DFT results

Calculations on AuCu I (at 6 GPa) with PBE yield a density of states within about 0.2 eV of the Fermi level of 0.306 states/eV per atom, a mean Fermi velocity of 10.96 10⁵ m/s, a Drude plasma energy (mean over directions) of 8.326 eV, a Drude plasma energy (in the basal plane) of 8.332 eV, a Drude plasma energy (along c) of 8.312 eV and a resistivity times mean free path, ρλ (mean over directions) of 8.218 10⁻¹⁶ Ω m².
In the lab, KCl (Fm-3m) shows a volume of 30.94 Å³/atom (diffraction). Calculations on KCl (potassium chloride) with PBE yield a volume of 32.4 Å³ per atom.
With PBE, we obtain for the yttrium silver oxide YAgO2 (P63/mmc, #194) a static permittivity of 11.0.
Calculations on YGa2BN4 (P3m1, #156) with PBE yield a theoretical band gap of 1.78 eV.
Calculations on the strontium titanium zirconium oxide Sr2TiZrO6 (I4/m, #87) with SevenNet-l3i5 (machine-learned potential) yield a volume of 13.3 Å³ per atom.
Calculations on CuPt-ordered Ga0.5Al0.5As with PBE (remark: without LO-TO splitting) yield a top optical phonon of 352 cm⁻¹.
Experiment gives unstrained AlSb (F-43m) a band gap of 1.6 eV (300 K). Calculations on AlSb (F-43m) (+1.6% uniaxial strain along [110], other dimensions held) with PBE0 yield a theoretical band gap of 2.35 eV.
With PET-OMat-S (machine-learned potential), we obtain for Ru2Ni2GeSi (P-6m2, #187) a shear modulus (Hill average) of 81.35 GPa, a Young's modulus (Hill average) of 217.3 GPa, an elastic constant C11 of 340.8 GPa, an elastic constant C12 of 209.5 GPa, an elastic constant C13 of 144.7 GPa and an elastic constant C33 of 313.8 GPa.
With PW91, we obtain for the niobium tungsten oxide NbW2O8 (Cmmm, #65) a theoretical band gap of 0.00 eV.
With optB88-vdW, we obtain for the calcium lead telluride CaPbTe2 (P4/mmm, #123) (+1.6% biaxial strain in the (001) plane) a mean electron mass of 0.15 electron masses.
With PBEsol, we obtain for a two-dimensional (2D) nanosheet of BiSb3S6 a theoretical smallest direct gap of 1.030 eV.
With PET-OMAD-S+D3(BJ) (machine-learned potential), we obtain for β-cristobalite silicon dioxide (Fd-3m, #227) (+2.4% uniaxial strain along [111], other dimensions held) a lowest optical phonon at the zone centre (negative if imaginary) of -65.84 cm⁻¹.